DFT results

formula & symmetry & system & functional & result & experiment \\
\hline
Hf$_3$Zr$_3$Ti$_2$O$_{16}$ & C2, no. 5 & - & DFT-PBE & lattice constant a 11.52 Å; lattice constant b 5.072 Å; lattice constant c 10.11 Å; density 7.157 g/cm³; mean distance to the nearest neighbour 1.984 Å; β of the conventional cell 114.2 ° & - \\
Ba$_2$YCu$_3$O$_8$ & P4/mmm, no. 123 & 2 GPa & DFT-r2SCAN & lattice constant a 3.872 Å; lattice constant c 11.36 Å; density 6.654 g/cm³; mean distance to the nearest neighbour 2.098 Å; shortest distance from Y to its first shell of neighbours 2.385 Å; longest distance from Y to its first shell of neighbours 2.385 Å & - \\
monoclinic Mo3ReS4Se4 & No. 6 & -1.2% equibiaxial strain in (001) & r2SCAN+D3(BJ) & lattice constant a 5.532 Å; lattice constant b 3.184 Å; lattice constant c 12.79 Å; density 6.767 g/cm³; mean distance to the nearest neighbour 2.425 Å; shortest distance from Mo to its first shell of neighbours 2.388 Å & - \\
Na$_2$Ni$_2$Si$_2$O$_7$ & Ama2, no. 40 & - & PBE+U & lattice constant a 13.65 Å; lattice constant b 9.472 Å; lattice constant c 5.136 Å & - \\
MgZn$_2$O$_3$ & Cm, no. 8 & - & DFT-PBE & lattice constant a 11.94 Å; lattice constant b 3.298 Å; lattice constant c 7.745 Å; density 4.561 g/cm³; mean distance to the nearest neighbour 1.994 Å; β of the conventional cell 104.2 ° & - \\
rock-salt SnTe & Fm-3m, no. 225 & - & DFT-PBEsol & lattice constant a 6.288 Å; density 6.579 g/cm³; mean distance to the nearest neighbour 3.144 Å & a = 6.304 Å (NaCl structure), density = 6.45 g/cm³ (cubic) \\
SnSi$_3$C$_2$Ge$_2$ & Amm2, no. 38 & 6 GPa & DFT-PBEsol & lattice constant a 3.744 Å; lattice constant b 6.265 Å; lattice constant c 10.55 Å; density 4.994 g/cm³; mean distance to the nearest neighbour 2.038 Å; shortest distance from Si to its first shell of neighbours 1.863 Å & - \\
orthorhombic PbF$_2$ & - & - & DFT-PBEsol & lattice constant a 6.395 Å; lattice constant b 3.857 Å; lattice constant c 7.653 Å; density 8.628 g/cm³; mean distance to the nearest neighbour 2.415 Å & a = 6.427, b = 3.891, c = 7.636 Å (diffraction, on the paper's own axes), density = 8.24 g/cm³ (α, orthorhombic) \\
Y3ScIn2N6 & Pmmm & - & DFT-r2SCAN & lattice constant a 3.381 Å; lattice constant b 4.758 Å; lattice constant c 10.12 Å; density 6.379 g/cm³; mean distance to the nearest neighbour 2.364 Å & - \\
Li$_{14}$Fe$_2$O$_9$ & P1, no. 1 & - & PBE+U & lattice constant a 5.824 Å; lattice constant b 5.836 Å; lattice constant c 8.069 Å & - \\
Fe$_7$Ni & Cmmm, no. 65 & - & DFT-PBEsol & lattice constant a 5.600 Å; lattice constant b 7.939 Å; lattice constant c 3.964 Å; density 8.472 g/cm³; mean distance to the nearest neighbour 2.421 Å & - \\
Na$_2$Pb$_2$Cl$_3$I$_3$ & P-4m2, no. 115 & 1 GPa & DFT-PBE & lattice constant a 5.675 Å; lattice constant c 12.56 Å; density 3.889 g/cm³; mean distance to the nearest neighbour 3.096 Å; shortest distance from I to its first shell of neighbours 3.051 Å; longest distance from I to its first shell of neighbours 4.013 Å & - \\